Computed values

hexagonal ZnO in P63mc (B4 structure, fully relaxed (pure) shear in the (11-22)[11-2-3] system) was studied in r²SCAN, where its min. Zn-O distance at max. stress (neighbors defined at zero strain) equals 1.98 angstrom and its longest Zn-O distance at maximum stress among pairs that are neighbours in the undeformed lattice equals 2.00 angstrom.
Within optB88-vdW//rev-vdW-DF2, cyclo[C(CH2CH3)CH2CH2CHCH] adsorbed on Ru(10-15) (remark: the same calculation in rev-vdW-DF2 missed its lab check) is found to have a formation energy with CH4(g) and H2(g) as reference states of 3.94 eV.
Within ωB97X-D3(BJ), gaseous HfH2F2⁺ (doublet, rearranged, cation of: difluorodihydridohafnium) is found to have a shortest hafnium–hydrogen distance of 2.401 angstrom and a shortest hafnium–fluorine distance of 1.844 angstrom.
Within harmonic transition-state theory on optB88-vdW//rev-vdW-DF2, the reaction Ta(N(CH3)2)2(NH3)* → Ta(N(CH3)2)(NH3)* + N(CH3)2* on N-terminated ε-TaN(10-11) (remark: the same calculation in rev-vdW-DF2 missed its lab check on barriers; close to its periodic image, so may depend on the cell's size) is found to have a log10 of the forward rate constant in s⁻¹ at 200 °C of 5.7, a log10 of the forward rate constant in s⁻¹ at 300 °C of 7.1, a log10 of the forward rate constant in s⁻¹ at 400 °C of 8.1 and a log10(k_rev/s⁻¹) at 300 °C, per site at unit coverages of 4.4.
Within RPBE//r2SCAN+rVV10, the ligand transfer F* + SiCl4 → Cl* + SiFCl3, which hands Cl to a top Al atom (originally bonded to 4 F and 2 O) on amorphous AlOF (1.39 nm² cell) (remark: r2SCAN+rVV10 missed its lab check on barriers; a lower path may exist; one site of one small amorphous model; the starting site has a lower form) is found to have a forward activation barrier starting from the adsorbed reactant of 1.53 eV, a TS energy relative to separated reactants of 1.87 eV, a reverse barrier height referenced to the adsorbed products of 1.68 eV and an overall barrier height with desorption, max(Ej − Ei) for state j after state i of 1.87 eV.
The reaction AcOH → OAc* + H* (by O-H scission, with further changes of bonds; AcOH = acetic acid) on clean C54-TiSi2(001) surface (cell footprint 1.57 nm²) was studied in r2SCAN+rVV10 (remark: this method missed its lab check on barriers; includes a rearrangement of the surface; other bonds change too; the slab has a lower form), where its ETS − EIS, with the adsorbed state as initial state (IS) equals 0.88 eV.
the reaction Al(CH2CHCH2)(CH3)* → Al(CH3)* + CH2CHCH2* on Al/Co-terminated CoAl(110) was studied in harmonic transition-state theory on rev-vdW-DF2 (remark: this method missed its lab check on barriers), where its log10 of the forward rate constant in s⁻¹ at 200 °C equals 11.3, its log10 of the forward rate constant in s⁻¹ at 300 °C equals 11.6, its log10 of the forward rate constant in s⁻¹ at 400 °C equals 11.9 and its log10(k_rev/s⁻¹) at 300 °C, per site at unit coverages equals 8.6.
orthorhombic Zr2Al3 in Fdd2 was studied in RPBE//rev-vdW-DF2, where its formation energy equals -0.52 eV per atom. As measured, Zr2Al3 (Fdd2) has a formation enthalpy of -298 kJ/mol, or -0.6177 eV/atom (orthorhombic Al3Zr2 type (oF40), 298 K, solution calorimetry in liquid Al).
An In atom (bonded to 5 O; 2.59 Å from the defect) at interstitial H (charge +1; as a hydroxyl; nearest metals In at 2.6 Å, In at 2.6 Å, In at 2.6 Å, In at 3.1 Å and In at 3.5 Å) in In2O3 (amorphous) was studied in r²SCAN (remark: such values missed their lab check, which had only other elements; a learned potential made the glass), where its ¹¹⁵In NQCC (C_Q) equals 176 MHz and its EFG asymmetry parameter η equals 0.37.
Within one-shot HSE06 on r2SCAN+rVV10 orbitals and geometries, a free-standing rock-salt (Fm-3m) MgO(110) slab with 10 cation layers (2×2 slab model with a 50 Å² cross section, 1 NH3 added to each of its two faces) (remark: this method missed its lab check; sensitive to the arrangement of H; the k-mesh can miss a band edge) is found to have an IP (bulk VBM, average of both sides) of 6.54 eV.
Within HSE06 ΔSCF on r2SCAN+rVV10 geometries, a surface O atom (bonded to 3 Ti; 1.9 Å below the surface's top heavy atom; one of 9 alike) of hydroxylated anatase TiO2(001) slab with 4.7 terminally bound OH per nm² of surface (remark: the real surface's full reconstruction is left out) is found to have an O 1s BE (vs. E_vac, one-point calibration to experiment) of 535.89 eV and an O 1s chemical shift referenced to the substrate's own O 1s line of 0.13 eV.
the gas-phase reaction [Al(NMe2)3]2 → 2 Al(NMe2)3 was studied in ωB97M-V//PBE0-D3(BJ) (remark: not checked against measurements), where its 298 K dissociation enthalpy equals 203.2 kJ/mol, its reaction free energy at 298 K and 1 bar equals 141 kJ/mol, its reaction free energy at 500 K and 1 bar equals 99 kJ/mol and its reaction free energy at 700 K and 1 bar equals 58 kJ/mol.
Within r2SCAN+rVV10, one Ir atom on free-standing pristine monolayer 1T-PtS2 (at its deepest site) is found to have a vertical distance from the sheet midplane of 0.16 angstrom, a QB(Ir) of 0.65 e, a Hirshfeld magnetic moment of Ir of 0.33 Bohr magnetons, a M_tot of 1 Bohr magnetons, a d_min(Ir–S) of 2.29 angstrom and a d_min(Ir–Pt) of 2.53 angstrom.
a Si vacancy near the interface of Si3N4 on Si(001) (9.3 Å into the Si from interface 2, at a site bonded to 4 Si) was studied in HSE (remark: one site in one model; the defect moves or rebonds away from this site), where its total spin magnetization in charge state -1 equals 1 Bohr magnetons, its R_min(Si-Si) across the vacancy (charge -1) equals 2.42 angstrom and its Hirshfeld spin on the main spin-bearing atom, Si, q = -1 equals 0.45 Bohr magnetons.
Within r2SCAN+rVV10//rev-vdW-DF2, the reaction N2H4* + Cl* → NH2NH* + HCl* on Mo(110) precovered with 5.3 Cl per nm² (1.12 nm² cell) (remark: the same calculation in rev-vdW-DF2 missed its lab check on clean surfaces' barriers; the layer rearranges into a higher form than its reference, and a lower one may exist) is found to have an energy barrier measured from the isolated adsorbed reactants of 1.52 eV.
Cl2 adsorbed on W(110)-(2×1)-O with 0.5 ML O in threefold hollows (coverage 0.88 per nm², reacted: split into 2 × Cl (on W), 1 Cl-Cl bond opened) was studied in RPBE (remark: not checked against measurements), where its reactive adsorption energy from the gas (negative if exothermic) equals -3.92 eV.